First-principles data

Crystal, Symmetry, Case, Method, Result, expt.
YZr2N3, "I4/mmm, No. 139", -, r2SCAN, DOS near EF (about ±0.2 eV) 0.259 states/eV per atom, -
TaMoSi3C5, P3m1, -, PBEsol+DMFT, highest long-lived on-site d-electron moment in the paramagnetic (PM) phase 0.224 Bohr magnetons; largest instantaneous d-shell moment m_inst 1.756 Bohr magnetons; quasiparticle mass enhancement 1.117, -
wolframite-type MgMoO4, P2/c, -, AM05, electron effective mass 1.64 m₀, -
Mn2AlInN, "P4/mmm, No. 123", -, SevenNet-l3i5 (machine-learned potential), V/N 12 A^3/atom, -
O3-type sodium cobalt oxide, -, -, PBEsol, crystallographic density Dx 5.099 g/cc; mean NN distance 2.023 angstrom; unit cell dimension a 2.891 angstrom; c-axis length 15.38 angstrom; ⟨d⟩ from the Na site to its 6 NNs 2.314 angstrom, "a = 2.886, c = 15.587 Å (O3-type layered, 300 K, hexagonal setting, synchrotron powder XRD)"
FeNi7B4, "Cmm2, No. 35", sheared by +4.5% between the [001] and [010] axes, PBEsol+SOC, DOS near EF (about ±0.4 eV) 0.706 states/eV per atom; maximum site-projected spin moment 1.636 Bohr magnetons; magnitude of the largest atomic orbital magnetic moment 0.023 Bohr magnetons, -
FeCo2Al3, "I4/mmm, No. 139", "I4/mmm-ordered, unlike-pair fraction 67%", MACE-MPA-0 (machine-learned potential), polycrystalline transverse sound velocity 4.480 km s⁻¹; Debye temperature from elastic constants 653.2 K, -
Hf2VS5Te, "P3m1, No. 156", -, r²SCAN+rVV10, V/N 22 A^3/atom, -